- BaCoWO6 [C2]: HSE06 calculated E_g (direct) 3.19 eV, bandgap calculated with spin–orbit coupling (SOC) 3.10 eV
- Na2BrF8 [C2/m]: r2SCAN calculated E_g (direct) 2.26 eV
- RbAgYCl5 [No. 15]: HSE06 calculated E_g (direct) 4.88 eV, bandgap calculated with spin–orbit coupling (SOC) 4.85 eV
- Cs2PbNiCl6 [No. 225]: HSE06 calculated E_g (direct) 3.48 eV, bandgap calculated with spin–orbit coupling (SOC) 3.24 eV
- brownmillerite-type Ca2MnGaO5 [No. 62]: HSE06 calculated E_g (direct) 0.75 eV
- TlCaUBr6 [No. 163]: HSE06 calculated E_g (direct) 3.03 eV
- SrPb2Se3 [No. 71]: HSE06 calculated E_g (direct) 1.91 eV, bandgap calculated with spin–orbit coupling (SOC) 1.11 eV, calculated smallest direct gap including spin–orbit coupling (SOC) 1.11 eV
- Tl3Mg2USe6 [No. 12]: HSE06 calculated E_g (direct) 1.87 eV
- MnTi3S6 [No. 148]: HSE06 calculated E_g (direct) 0.67 eV
- Ca6Br5Cl7 [No. 38]: HSE06 calculated E_g (direct) 6.24 eV, bandgap calculated with spin–orbit coupling (SOC) 6.21 eV
- EuCuO2 [No. 166]: HSE06 calculated E_g (direct) 2.19 eV
- WTeSe [P-3m1]: r2SCAN+rVV10 calculated E_g (direct) 0.58 eV, bandgap calculated with spin–orbit coupling (SOC) 0.39 eV
- Rb2LiNp3S8 [No. 1]: r2SCAN+rVV10 calculated E_g (direct) 0.69 eV, bandgap calculated with spin–orbit coupling (SOC) 0.51 eV
- Tl3LaNp2Se6 [No. 12]: HSE06 calculated E_g (direct) 2.31 eV
- BaSiN2 [No. 62]: HSE06 calculated E_g (direct) 3.03 eV, bandgap calculated with spin–orbit coupling (SOC) 3.01 eV [measured: BaSiN2 (Cmce): band gap = 4.1 eV (powder, diffuse reflectance)]
- C6H8FeN10O2S2 [No. 15]: HSE06 calculated E_g (direct) 0.84 eV
- NaGeH [No. 11]: r2SCAN calculated E_g (direct) 0.49 eV
- CrW2Se2S4 [No. 160]: HSE06 calculated E_g (direct) 0.78 eV, bandgap calculated with spin–orbit coupling (SOC) 0.06 eV
- C18H10N2SSe [No. 31]: HSE06 calculated E_g (direct) 2.93 eV, bandgap calculated with spin–orbit coupling (SOC) 2.90 eV
- NaAg2InBr6 [R3]: HSE06 calculated E_g (direct) 2.49 eV, bandgap calculated with spin–orbit coupling (SOC) 2.47 eV
- AgIr2F11 [No. 140]: r2SCAN calculated E_g (direct) 0.21 eV, bandgap calculated with spin–orbit coupling (SOC) 0.11 eV
- CoWTeO6 [No. 18]: r2SCAN+U+rVV10 calculated E_g (direct) 3.54 eV, bandgap calculated with spin–orbit coupling (SOC) 3.26 eV
- KCu2Sc3Se6 [No. 12]: HSE06 calculated E_g (direct) 1.83 eV, bandgap calculated with spin–orbit coupling (SOC) 1.48 eV
- LaAgMgTe3 [P21/m]: HSE06 calculated E_g (direct) 1.23 eV, bandgap calculated with spin–orbit coupling (SOC) 0.87 eV, calculated smallest direct gap including spin–orbit coupling (SOC) 1.08 eV
- Rb2NaTiBr6 [No. 12]: HSE06 calculated E_g (direct) 2.53 eV
- KOsF8 [No. 129]: HSE06 calculated E_g (direct) 2.88 eV
- weberite-type Na2NiAlF7: HSE06 calculated E_g (direct) 6.57 eV
- fluoborite (Mg3(BO3)F3): HSE06 calculated E_g (direct) 7.61 eV, bandgap calculated with spin–orbit coupling (SOC) 7.59 eV
- Ca2P2O7 [No. 12]: HSE06 calculated E_g (direct) 7.42 eV, bandgap calculated with spin–orbit coupling (SOC) 7.18 eV [measured: Ca2P2O7 (phase not stated): optical gap = 8.3 eV]
- Sr2YGaTe5 [No. 36]: HSE06 calculated E_g (direct) 1.24 eV, bandgap calculated with spin–orbit coupling (SOC) 0.97 eV, calculated smallest direct gap including spin–orbit coupling (SOC) 0.97 eV
- Y3ScO6 [No. 206]: HSE06 calculated E_g (direct) 5.37 eV, bandgap calculated with spin–orbit coupling (SOC) 5.36 eV
- Rb2Hg2Te2S [No. 12]: HSE06 calculated E_g (direct) 1.55 eV, bandgap calculated with spin–orbit coupling (SOC) 1.10 eV, calculated smallest direct gap including spin–orbit coupling (SOC) 1.38 eV